Simulation summary

Fe4Sb4Se3S (P1) was studied in HSE06, where its density equals 7.869 g/cm³, its mean distance to the nearest neighbour equals 2.359 Å, its lattice constant a equals 6.056 Å, its lattice constant b equals 6.100 Å, its lattice constant c equals 6.100 Å and its mean distance from Se to its 3 nearest neighbours equals 2.321 Å.

trigonal Nb2Se3 (P3m1, trigonal) was studied in rVV10, where its volume equals 21.0 Å³/atom. In the lab, Nb2Se3 (P21/m) shows a volume of 20.02 Å³/atom (diffraction).

hexagonal InPtTh (P-62m, hexagonal) was studied in r2SCAN+SOC, where its computed band gap equals 0.00 eV.

The (10-10) facet of hexagonal IrRh2Sc3Sn3 (P-62m, hexagonal) (12.8 Å thick) was studied in HSE06, where its work function equals 4.15 eV.

As substituting for Si in ZrCoSiGe (R3m) (12.5% As) was studied in HSE06, where its density of states within about 0.4 eV of the Fermi level equals 0.385 states/eV per atom.

Within WC, a neutral Au-on-Al antisite (5-fold site) in BaAuAl6 (P4/mmm) (32-atom cell, from the pure elements) (remark: doubtful: it includes the strain energy of another functional's geometry) is found to have a formation energy of -1.16 eV.

Within r2SCAN, a titanium dopant on a scandium site (12-fold site) in trigonal As2RhSc6 (P31m, trigonal) (site fraction 1/18) is found to have a density of states within about 0.4 eV of the Fermi level of 1.021 states/eV per atom.

Within PBEsol, Ge substituting for O in α-Ga2O3 (R-3c) (1 in 24) is found to have a substitution energy of 7.94 eV.

A neutral Te vacancy in SnGeSeTe (Pm) (32-atom cell) was studied in optB88-vdW (remark: doubtful: the k-points may have missed a band edge, or a crossing of bands), where its computed widest gap near the Fermi level equals 0.354 eV and its computed gap between filled and empty levels equals 0.354 eV.

orthorhombic CaPbS4Sn2 (Imma, orthorhombic) was studied in r2SCAN, where its density equals 5.090 g/cm³, its mean distance to the nearest neighbour equals 2.903 Å, its lattice constant a equals 8.254 Å, its lattice constant b equals 8.287 Å, its lattice constant c equals 11.70 Å and its mean distance from S to its 6 nearest neighbours equals 2.924 Å.

The (110) surface of Sr2Sn2Bi (Cmmm) (4.4 Å film) was studied in HISS, where its work function equals 3.45 eV.

Within PBEsol, the (010) surface of Cs2K2OsO4 (C2/m) (9.6 Å film) is found to have a surface energy of 0.46 J/m2.

A scandium dopant on a nickel site in L12 InNi3 (site fraction 1/24) was studied in r2SCAN, where its density of states within about 0.4 eV of the Fermi level equals 0.775 states/eV per atom, its spin polarisation near the Fermi level equals -37.63 %, its net spin moment of the cell equals 4.643 μB and its largest spin moment on one atom equals 0.444 μB.

Within rVV10, tetragonal Ge2Ni2Np (I4/mmm, tetragonal) (remark: not the ground state) is found to have a computed band gap of 0.00 eV.

Within AM05, Mg2ZnCdS3Se (P4/mmm) is found to have a density of states within about 0.4 eV of the Fermi level of 0.094 states/eV per atom, a shear modulus (Hill average) of 46.12 GPa, a Young's modulus (Hill average) of 115.0 GPa, an elastic constant C11 of 145.1 GPa, an elastic constant C12 of 39.72 GPa and an elastic constant C13 of 40.07 GPa.

The (010) surface of Al2B3As3Sb2 (Imm2) (7.5 Å film) was studied in PBEsol (remark: doubtful: the cells may differ in a second way, such as a distortion that only some of them made, so their differences needn't come from the stated change), where its density of states within about 0.2 eV of the Fermi level equals 0.198 states/eV per atom.

Within HLE16, InAlSe2 (P-1) is found to have an electron effective mass of 0.29 m_e.

A neutral lithium interstitial in trigonal F6SnSr (P312, trigonal) (pure-element reservoirs, 24-atom supercell) was studied in HSE06 (remark: doubtful: it includes the strain energy of another functional's geometry), where its formation energy equals -0.70 eV.

Within BEEF-vdW, a neutral iron antisite on the platinum site in orthorhombic Fe3Ni3Pt2 (Pmmm, orthorhombic) (supercell of 32 atoms) is found to have a density of states within about 0.4 eV of the Fermi level of 0.836 states/eV per atom, a spin polarisation near the Fermi level of -52.98 %, a net spin moment of the cell of 47.24 μB and a largest spin moment on one atom of 2.971 μB.

Within optPBE-vdW, Au substituting for Pt in HfIrPtNi (Pmmm) (1 in 8) is found to have a density of states within about 0.4 eV of the Fermi level of 0.654 states/eV per atom, a spin polarisation near the Fermi level of -0.52 %, a net spin moment of the cell of 0.136 μB and a largest spin moment on one atom of 0.012 μB.

Ag substituting for Mg in MgZrIn6 (P4/mmm) (1 in 4) was studied in r2SCAN, where its substitution energy equals 0.59 eV.

A neutral hydrogen interstitial in hexagonal AgCu6In (P-6m2, hexagonal) (supercell of 24 atoms) was studied in PBEsol, where its density of states within about 0.4 eV of the Fermi level equals 0.256 states/eV per atom.

The neutral phosphorus vacancy (site 1 of 4) in orthorhombic ordered AlP0.75As0.25 (Amm2, orthorhombic) (supercell of 32 atoms) was studied in vdW-DF-C09 (remark: doubtful), where its net spin moment of the cell equals 0.962 μB.

orthorhombic Ge4InPd3Sr2 (C222, orthorhombic) was studied in LDA, where its density of states within about 0.4 eV of the Fermi level equals 0.432 states/eV per atom.

hexagonal BaCuSb (P63/mmc, hexagonal) was studied in N12-SX (remark: doubtful: so small a gap may close between the k-points), where its computed band gap equals 0.09 eV.

A lead dopant on a silver site in tetragonal Ag2Au4La (I4/mmm, tetragonal) (Pb doping level: 12.5%) was studied in r2SCAN+SOC, where its density of states within about 0.4 eV of the Fermi level equals 0.414 states/eV per atom.

Within HISS, the (100) surface of NaFeF3 (Pnma) (5.7 Å film) (remark: doubtful: this k-mesh is coarse for a metal) is found to have an electron affinity of 1.80 eV.

Within SevenNet-l3i5 (machine-learned potential), BaSrTi2O6 (Fm-3m) (remark: doubtful: the cell and its end members may not have kept one structure) is found to have an energy of mixing from SrTiO3 and BaTiO3 in the Pm-3m structure of 6.663 meV/atom.

Zn17BS18 (R3m) was studied in HSE06 (remark: doubtful), where its largest spin moment on one atom equals 0.031 μB.

Within PBEsol+SOC, the neutral magnesium vacancy in rhombohedral Mg3O7Zn4 (R3, rhombohedral) (supercell of 28 atoms) is found to have a net spin moment of the cell of 1.998 μB, a largest spin moment on one atom of 0.253 μB and a largest orbital moment on one atom, in size of 0.005 μB.

Within SevenNet-0 (machine-learned potential), the neutral niobium vacancy (site 2 of 2) in triclinic C4Nb4TiW (P-1, triclinic) (pure-element reservoirs, 30-atom supercell) is found to have a formation energy of 3.89 eV.

Within PBEsol, a film, in (110) orientation, of Rh8Ti (around 11 Å thick, {100} surface in the parent cubic setting) is found to have a density of states within about 0.2 eV of the Fermi level of 1.426 states/eV per atom.